DFT results

Calculations on Te (space group P3121) (at 0.5 GPa) with r2SCAN+D3(BJ) yield a calculated band gap of 0.23 eV. In the lab, Te (P3121) at ambient pressure shows a band gap of 0.33 eV. With DFT-LDA, we obtain for InRu2Ti (space group Fm-3m) a formation energy of -0.33 eV per atom. With HSE06 hybrid DFT, we obtain for vacancy-ordered double perovskite Cl6Rb2Ti a calculated smallest direct gap of 3.541 eV. With BEEF-vdW, we obtain for 1T-NbSe2 (space group P-3m1) (+5.4% shear strain between [11-20] and [0001]) (remark: without LO-TO splitting) a highest zone-center phonon of 297 cm⁻¹. Calculations on AgGeS2Se (space group C2/m) with v2-sregTM yield a density of states within about 0.2 eV of the Fermi level of 0.605 states/eV per atom. With DFT (PBEsol), we obtain for K2NaSb (space group F-43m) (remark: without LO-TO splitting) a highest zone-center phonon of 139 cm⁻¹. With r2SCAN meta-GGA, we obtain for CaO3Sn (space group R-3) a volume of 13.4 Å³ per atom. Experiment gives it a volume of 13.29 Å³/atom (diffraction). With DFT (PBEsol), we obtain for AlCuW2 (space group Pmmm) a volume of 14.4 Å³ per atom. With r2SCAN meta-GGA, we obtain for NbTiVW (space group F-43m) (+1.5% biaxial strain parallel to (001), zero out-of-plane strain) a density of states within about 0.2 eV of the Fermi level of 1.659 states/eV per atom, a mean Fermi velocity of 3.725 10⁵ m/s, an energy relative to the unstrained cell of 9.152 meV/atom and a mean in-plane stress, positive in tension of 5.936 GPa. Calculations on Ag2InS4Sc (space group I-4) with PET-MAD-S 1.6 (machine-learned potential) yield a shear modulus (Hill average) of 9.47 GPa, a Young's modulus (Hill average) of 26.83 GPa, a highest zone-centre vibration of the computed cell of 341.1 cm⁻¹, an energy of mixing from AgInS2 and AgScS2 in the I-42d structure of 2.808 meV/atom, a Poisson's ratio (Hill average) of 0.417 and a longitudinal speed of sound in a polycrystal of 3.949 km/s. With DFT (PBEsol), we obtain for LaHgPO (space group P4/nmm) an elastic constant C33 of 86.01 GPa, an elastic constant C44 of 20.10 GPa, a Poisson's ratio (Hill average) of 0.313, a longitudinal speed of sound in a polycrystal of 3.762 km/s, a transverse speed of sound in a polycrystal of 1.962 km/s and an elastic Debye temperature of 244.4 K. With r2SCAN+rVV10, we obtain for AsBiK4Na2 (space group P-6m2) a formation energy of -0.51 eV per atom. Calculations on Cs2O4W (space group I-42m) with HSE12 yield a volume of 33.3 Å³ per atom. Calculations on SeTe3Zn4 (space group P3m1) with mTASK yield a calculated band gap of 2.00 eV. With r2SCAN meta-GGA, we obtain for AlAuZr (space group F-43m) (+1% isotropic strain within the (001) plane) a density of 8.326 g/cm³, a mean distance to the nearest neighbour of 2.733 Å, a shortest distance from Au to its first shell of neighbours of 2.733 Å, a longest distance from Au to its first shell of neighbours of 2.733 Å and a strain normal to the (001) plane of -0.956 %. With DFT (PBEsol), we obtain for BeO (space group P42/mnm) (+2.4% biaxial strain in the (001) plane, other dimensions held) an energy relative to the unstrained cell of 10.74 meV/atom and a mean in-plane stress, positive in tension of 10.34 GPa. Calculations on In2SSe2 (space group Cc) with r2SCAN meta-GGA yield a highest zone-centre vibration of the computed cell of 346.9 cm⁻¹. With r2SCAN meta-GGA, we obtain for AgRe3 (space group Cmmm) a density of states within about 0.2 eV of the Fermi level of 0.706 states/eV per atom and a mean Fermi velocity of 5.825 10⁵ m/s. Calculations on MgB2C2 (space group I4/mcm) with DFT (PBEsol) yield a volume of 9.0 Å³ per atom. Calculations on Cu2O2Sr (space group I4_1/amd) with r2SCAN meta-GGA (remark: without LO-TO splitting) yield a highest zone-center phonon of 614 cm⁻¹. With r2SCAN+SOC, we obtain for Ta3In (space group Cmmm) a formation energy of 0.05 eV per atom. With r2SCAN meta-GGA, we obtain for HfK2SeSnTe3 (space group Pm) a hole mass (harmonic mean over directions) of 0.284 m_e, a highest zone-centre vibration of the computed cell of 158.3 cm⁻¹ and an energy of mixing from K2SnHfSe4 and K2SnHfTe4 in the P2/m structure of 9.981 meV/atom. Calculations on GaPdTe4 (space group P-1) with DFT (PBEsol) yield a volume of 24.8 Å³ per atom. With HSE06+BSE, we obtain for Ga2Li2S3Se (space group C2) a refractive index at 589 nm with excitons of 2.520. Calculations on CsRbAuBi (space group Ama2) (on the lattice of CsKAuBi) with DFT (PBEsol) (remark: doubtful) yield a static dielectric constant of 13.7. With DFT-LDA, we obtain for TaCu (space group Pnma) (on the lattice of TaIr) a density of states within about 0.2 eV of the Fermi level of 0.930 states/eV per atom. Calculations on CuNiTe (space group F-43m) with TM yield a formation energy of -0.09 eV per atom. Calculations on CrMnTa (space group Imma) with DFT (PBEsol) yield a longitudinal speed of sound in a polycrystal of 5.489 km/s, a transverse speed of sound in a polycrystal of 2.629 km/s and an elastic Debye temperature of 373.5 K. Calculations on RbNaHgF6 (space group P312) with SevenNet-0 (machine-learned potential) (remark: without LO-TO splitting) yield a highest zone-center phonon of 333 cm⁻¹. Calculations on ZnSbSe (space group Pmn21) with HSE06 hybrid DFT (remark: doubtful: it includes the strain energy of another functional's geometry) yield a formation energy of -0.19 eV per atom. With DFT (PBEsol), we obtain for As2In7Sb5 (space group R3m) (+1.5% uniaxial strain parallel to [11-20]) a lattice constant a of 4.522 Å, a lattice constant c of 77.32 Å, a density of 5.625 g/cm³, a mean distance to the nearest neighbour of 2.742 Å, a shortest distance from Sb to its first shell of neighbours of 2.797 Å and a longest distance from Sb to its first shell of neighbours of 2.835 Å. With HSE06 hybrid DFT, we obtain for CsRbKP (space group F-43m) a calculated smallest direct gap of 1.812 eV.